Simulation summary

Within DFT (LDA), strontium hafnium zirconium oxide (Sr2HfZrO6) (space group I4/m) (remark: doubtful: it includes the strain energy of another functional's geometry) is found to have an excess enthalpy over a mechanical mixture of I4/mcm SrHfO3 and I4/mcm SrZrO3 of 0.118 meV per atom. Ti3SiN2 (space group P63/mmc) was studied in DFT-r2SCAN, where its E_form equals -1.53 eV atom⁻¹. Mg2In3GaO8 (space group R-3m) (-3.6% biaxial strain in the (11-20) plane) was studied in DFT-r2SCAN, where its ε(0) equals 9.1. Within DFT-r2SCAN, ordered Sn0.375Ge0.625 (space group Amm2) is found to have an electronic density of states near the Fermi level (within about 0.2 eV) of 0.054 states/eV per atom. iridium nickel germanide (IrNiGe4) (space group P4/mmm) was studied in optB88-vdW (remark: without LO-TO splitting), where its top zone-centre optical mode equals 225 1/cm. Within vdW-DF, rubidium gold copper telluride (Rb2AuCuTe2) (space group P-6m2) is found to have a computed E_g of 0.00 eV. Within DFT-PBEsol, Nb4Pt (space group Fmmm) is found to have an electronic density of states near the Fermi level (within about 0.4 eV) of 0.996 states/eV per atom and a highest Gamma-point phonon wavenumber of the calculated cell of 237.2 1/cm. Within DFT-PBEsol, the Pt-Cu-Ga compound PtCuGa2 (space group I-4m2) is found to have an E_form of -0.35 eV atom⁻¹. Within rigid-ion Morse (force field), calcium scandium oxide (CaSc2O4) (space group Fd-3m) is found to have a bulk elastic modulus of 150 GPa. Within MVS, Mg2CdHgZn2Te6 (space group P2) is found to have a computed E_g of 1.84 eV. the Ti-Ru-Al compound TiRuAl2 (space group Fm-3m) (at the lattice parameters of TiAgAl2) was studied in PBEsol+DMFT, where its long-time d-shell moment in the paramagnet (maximum over sites) equals 0.516 μB, its maximum equal-time d-shell moment equals 1.693 μB and its quasiparticle mass enhancement equals 1.352. Ba2NbS2Se2 (space group I4/mmm) was studied in DFT-HSE06, where its electronic density of states near the Fermi level (within about 0.2 eV) equals 0.439 states/eV per atom. Within DD-PBE0, YSc2In2N5 (space group Cm) is found to have a computed direct gap E_g,dir of 2.210 eV. In the lab, unstrained MoTe2 (P63/mmc) shows a highest zone-centre phonon of 290 cm⁻¹ (micro-Raman). Within rVV10, 2H-MoTe2 (+2.4% shear, axes [11-20] and [0001]) (remark: without LO-TO splitting) is found to have a top zone-centre optical mode of 273 1/cm. Within PBEsol+DMFT, the Zr-Ni-Zn-Al compound ZrNiZnAl (space group P-3m1) is found to have a long-time d-shell moment in the paramagnet (maximum over sites) of 0.077 μB, a maximum equal-time d-shell moment of 1.014 μB and a quasiparticle mass enhancement of 1.140. the Ti-Fe-Co-Ga compound TiFeCoGa (space group F-43m) was studied in DFT-PBEsol, where its V/N equals 11.8 Å3/atom.